{"formula": "rhombohedral K2TlSbCl6", "sg": "R3", "xc": "r²SCAN shifted to the HSE06 gap+SOC", "n∞": 1.91, "optical permittivity ε_opt": 3.64, "real part of the complex refractive index at 589 nm": 2.01, "static electronic birefringence": 0.027, "birefringence at 589 nm": 0.033, "V-number": 11}
{"formula": "monoclinic NaLiTlCl3", "sg": "P21/m", "xc": "r²SCAN+rVV10 shifted to the HSE06 gap", "n∞": 1.78, "optical permittivity ε_opt": 3.15, "real part of the complex refractive index at 589 nm": 1.81, "static electronic birefringence": 0.045, "birefringence at 589 nm": 0.052, "V-number": 29}
{"formula": "rhombohedral FrCeS2", "sg": "R-3m", "xc": "r²SCAN+rVV10 shifted to the HSE06 gap", "n∞": 2.04, "optical permittivity ε_opt": 4.15, "real part of the complex refractive index at 589 nm": 2.10, "static electronic birefringence": 0.062, "birefringence at 589 nm": 0.073, "V-number": 21}
{"formula": "monoclinic MgSn(SO4)2", "sg": "C2/m", "xc": "r²SCAN shifted to the HSE06 gap", "n∞": 1.75, "optical permittivity ε_opt": 3.06, "real part of the complex refractive index at 589 nm": 1.78, "static electronic birefringence": 0.028, "birefringence at 589 nm": 0.027, "V-number": 39}
{"formula": "monoclinic C5H12BaCl2O11P2", "sg": "C2/m", "xc": "r²SCAN+rVV10 shifted to the HSE06 gap", "n∞": 1.60, "optical permittivity ε_opt": 2.57, "real part of the complex refractive index at 589 nm": 1.62, "static electronic birefringence": 0.033, "birefringence at 589 nm": 0.034, "V-number": 61}
{"formula": "triclinic LiTl2AgF8", "sg": "P-1", "xc": "r²SCAN shifted to the HSE06 gap", "n∞": 1.81, "optical permittivity ε_opt": 3.27, "real part of the complex refractive index at 589 nm": 1.65, "static electronic birefringence": 0.157, "birefringence at 589 nm": 0.363, "photon energy hν at the 1 per micron onset of direct absorption [eV]": 1.38}
{"formula": "hexagonal WSe2", "sg": "P63mc", "xc": "r²SCAN shifted to the HSE06 gap+SOC", "n∞": 3.43, "optical permittivity ε_opt": 11.8, "real part of the complex refractive index at 589 nm": 4.06, "static electronic birefringence": 0.703, "birefringence at 589 nm": 1.233, "photon energy hν at the 1 per micron onset of direct absorption [eV]": 1.70, "lab value": "WSe2 (P63/mmc): refractive index 4.5; WSe2 (layered, uniaxial, P63/mmc): size of the birefringence 1.34 (at 1550 nm, optically negative, spectroscopic ellipsometry)"}
{"formula": "orthorhombic Na3CuO2", "sg": "Ibam", "xc": "r²SCAN shifted to the HSE06 gap", "n∞": 1.84, "optical permittivity ε_opt": 3.37, "real part of the complex refractive index at 589 nm": 1.91, "static electronic birefringence": 0.039, "birefringence at 589 nm": 0.050, "photon energy hν at the 1 per micron onset of direct absorption [eV]": 3.34}
{"formula": "rhombohedral RbAgB2Cl8", "sg": "R-3", "xc": "r²SCAN+rVV10 shifted to the HSE06 gap", "n∞": 1.75, "optical permittivity ε_opt": 3.06, "real part of the complex refractive index at 589 nm": 1.77, "static electronic birefringence": 0.004, "birefringence at 589 nm": 0.004, "V-number": 51}
{"formula": "monoclinic TlH2PO4", "sg": "P21/c", "xc": "r²SCAN shifted to the HSE06 gap", "n∞": 1.74, "optical permittivity ε_opt": 3.01, "real part of the complex refractive index at 589 nm": 1.76, "static electronic birefringence": 0.006, "birefringence at 589 nm": 0.007, "V-number": 41}
{"formula": "As2Se3", "sg": "P-1", "xc": "r²SCAN+rVV10 shifted to the HSE06 gap", "n∞": 2.84, "optical permittivity ε_opt": 8.04, "real part of the complex refractive index at 589 nm": 3.23, "static electronic birefringence": 0.154, "birefringence at 589 nm": 0.216, "photon energy hν at the 1 per micron onset of direct absorption [eV]": 2.28, "lab value": "As2Se3 (amorphous): refractive index 2.7 (at 24690 nm); As2Se3 (phase not stated): electronic permittivity 8.8 (along c, 300 K)"}
{"formula": "monoclinic Ag2SnTe2", "sg": "Pm", "xc": "r²SCAN+rVV10 shifted to the HSE06 gap", "n∞": 4.21, "optical permittivity ε_opt": 17.7, "real part of the complex refractive index at 589 nm": 4.32, "static electronic birefringence": 0.539, "birefringence at 589 nm": 0.813, "photon energy hν at the 1 per micron onset of direct absorption [eV]": 0.78}
{"formula": "monoclinic CaFe5O7", "sg": "P21/m", "xc": "r²SCAN+U shifted to the HSE06 gap", "n∞": 2.31, "optical permittivity ε_opt": 5.33, "real part of the complex refractive index at 589 nm": 2.12, "static electronic birefringence": 0.161, "birefringence at 589 nm": 0.881, "photon energy hν at the 1 per micron onset of direct absorption [eV]": 1.44}
{"formula": "orthorhombic Fr2MnPo2", "sg": "Ibam", "xc": "r²SCAN+rVV10 shifted to the HSE06 gap", "n∞": 2.31, "optical permittivity ε_opt": 5.32, "real part of the complex refractive index at 589 nm": 2.60, "static electronic birefringence": 0.133, "birefringence at 589 nm": 0.179, "photon energy hν at the 1 per micron onset of direct absorption [eV]": 2.23}
{"formula": "trigonal Pb2CdI6", "sg": "P-31m", "xc": "r²SCAN shifted to the HSE06 gap+SOC", "n∞": 2.46, "optical permittivity ε_opt": 6.05, "real part of the complex refractive index at 589 nm": 2.72, "static electronic birefringence": 0.097, "birefringence at 589 nm": 0.163, "photon energy hν at the 1 per micron onset of direct absorption [eV]": 2.61}
{"formula": "rhombohedral CaLaBiTe", "sg": "R3m", "xc": "r²SCAN+rVV10 shifted to the HSE06 gap", "n∞": 3.20, "optical permittivity ε_opt": 10.3, "real part of the complex refractive index at 589 nm": 3.86, "static electronic birefringence": 0.095, "birefringence at 589 nm": 0.156, "photon energy hν at the 1 per micron onset of direct absorption [eV]": 1.38}
{"formula": "tetragonal Ba2ZnS2F2", "sg": "P-4m2", "xc": "r²SCAN shifted to the HSE06 gap", "n∞": 2.05, "optical permittivity ε_opt": 4.19, "real part of the complex refractive index at 589 nm": 2.12, "static electronic birefringence": 0.076, "birefringence at 589 nm": 0.093, "V-number": 20}
{"formula": "orthorhombic NaSc(CN2)2", "sg": "Pbcn", "xc": "r²SCAN shifted to the HSE06 gap", "n∞": 1.98, "optical permittivity ε_opt": 3.92, "real part of the complex refractive index at 589 nm": 2.05, "static electronic birefringence": 0.667, "birefringence at 589 nm": 0.735, "V-number": 20}
{"formula": "monoclinic RbCa(NH2)3", "sg": "C2/c", "xc": "r²SCAN shifted to the HSE06 gap", "n∞": 1.63, "optical permittivity ε_opt": 2.66, "real part of the complex refractive index at 589 nm": 1.66, "static electronic birefringence": 0.050, "birefringence at 589 nm": 0.068, "V-number": 31}
{"formula": "monoclinic Tl5BiS4", "sg": "C2/m", "xc": "r²SCAN+rVV10 shifted to the HSE06 gap", "n∞": 3.41, "optical permittivity ε_opt": 11.7, "real part of the complex refractive index at 589 nm": 4.33, "static electronic birefringence": 0.049, "birefringence at 589 nm": 0.304, "photon energy hν at the 1 per micron onset of direct absorption [eV]": 1.39}
{"formula": "trigonal RbTbSnBr6", "sg": "P312", "xc": "r²SCAN+rVV10 shifted to the HSE06 gap", "n∞": 1.90, "optical permittivity ε_opt": 3.62, "real part of the complex refractive index at 589 nm": 1.98, "static electronic birefringence": 0.056, "birefringence at 589 nm": 0.073, "V-number": 17}
{"formula": "monoclinic Cu2GeS3", "xc": "r²SCAN shifted to the HSE06 gap", "n∞": 3.08, "optical permittivity ε_opt": 9.46, "real part of the complex refractive index at 589 nm": 3.48, "static electronic birefringence": 0.116, "birefringence at 589 nm": 0.377, "photon energy hν at the 1 per micron onset of direct absorption [eV]": 1.25}
{"formula": "monoclinic K3AgF7", "sg": "Cm", "xc": "r²SCAN shifted to the HSE06 gap", "n∞": 1.72, "optical permittivity ε_opt": 2.97, "real part of the complex refractive index at 589 nm": 2.08, "static electronic birefringence": 0.115, "birefringence at 589 nm": 0.655, "photon energy hν at the 1 per micron onset of direct absorption [eV]": 2.16}
{"formula": "orthorhombic BiInTe", "sg": "Pnma", "xc": "r²SCAN shifted to the HSE06 gap+SOC", "n∞": 4.22, "optical permittivity ε_opt": 17.9, "real part of the complex refractive index at 589 nm": 4.35, "static electronic birefringence": 0.932, "birefringence at 589 nm": 1.183, "photon energy hν at the 1 per micron onset of direct absorption [eV]": 0.47}
{"formula": "tetragonal Cs2ReBrCl5", "sg": "I4mm", "xc": "r²SCAN+rVV10 shifted to the HSE06 gap", "n∞": 1.86, "optical permittivity ε_opt": 3.46, "real part of the complex refractive index at 589 nm": 1.91, "static electronic birefringence": 0.036, "birefringence at 589 nm": 0.048, "V-number": 20}
{"formula": "monoclinic C18H16", "sg": "P21/c", "xc": "r²SCAN+rVV10 shifted to the HSE06 gap", "n∞": 1.81, "optical permittivity ε_opt": 3.26, "real part of the complex refractive index at 589 nm": 1.85, "static electronic birefringence": 0.147, "birefringence at 589 nm": 0.163, "V-number": 25}
{"formula": "Yb(SeO3)F", "sg": "P21/c", "xc": "r²SCAN shifted to the HSE06 gap", "n∞": 1.80, "optical permittivity ε_opt": 3.23, "real part of the complex refractive index at 589 nm": 1.82, "static electronic birefringence": 0.129, "birefringence at 589 nm": 0.133, "V-number": 43}
{"formula": "monoclinic CsPt(HF2)F4", "sg": "C2", "xc": "r²SCAN shifted to the HSE06 gap", "n∞": 1.55, "optical permittivity ε_opt": 2.41, "real part of the complex refractive index at 589 nm": 1.57, "static electronic birefringence": 0.055, "birefringence at 589 nm": 0.058, "V-number": 50}
{"formula": "monoclinic CsAuP2S7", "sg": "C2/c", "xc": "r²SCAN+rVV10 shifted to the HSE06 gap", "n∞": 2.31, "optical permittivity ε_opt": 5.33, "real part of the complex refractive index at 589 nm": 2.49, "static electronic birefringence": 0.386, "birefringence at 589 nm": 0.547, "photon energy hν at the 1 per micron onset of direct absorption [eV]": 2.53}
{"formula": "tetragonal ordered Mg0.5Zn0.5Te", "sg": "I-42d", "xc": "r²SCAN+rVV10 shifted to the HSE06 gap", "n∞": 2.49, "optical permittivity ε_opt": 6.21, "real part of the complex refractive index at 589 nm": 2.69, "static electronic birefringence": 0.004, "birefringence at 589 nm": 0.007, "V-number": 9.4}
{"formula": "trigonal ScCrBr6", "sg": "P-31c", "xc": "r²SCAN+U+rVV10 shifted to the HSE06 gap", "n∞": 2.07, "optical permittivity ε_opt": 4.30, "real part of the complex refractive index at 589 nm": 2.18, "static electronic birefringence": 0.072, "birefringence at 589 nm": 0.096, "V-number": 12}
{"formula": "CuPS3", "sg": "P42/mnm", "xc": "r²SCAN shifted to the HSE06 gap", "n∞": 2.51, "optical permittivity ε_opt": 6.28, "real part of the complex refractive index at 589 nm": 2.75, "static electronic birefringence": 0.239, "birefringence at 589 nm": 0.359, "photon energy hν at the 1 per micron onset of direct absorption [eV]": 2.55}